[rev-vdW-DF2] V7Ni [Im-3m, #229], Co on the Ni site, 1 in 4 (remark: doubtful: it includes the strain energy of another functional's geometry): substitution energy E_sub = -0.25 eV
[PBEsol] Au5Sn [R32, #155]: a = 5.080 Å, c = 14.40 Å, mass per unit volume = 17.09 g/cm3, average nearest-neighbor distance ⟨dNN⟩ = 2.896 Å, minimum interatomic distance = 2.881 Å; vs observed: a = 5.092, c = 14.333 Å (diffraction), density 17.08 g/cm³ (ζ', hcp)
[HSE06] Ba4Au3, (10-11) film, about 9 Å thick: work function = 2.47 eV
[SOGGA] KMg2Cd2As3 (11-20) [R-3m, #166], 8.8 Å film: E_vac − E_CBM = 3.44 eV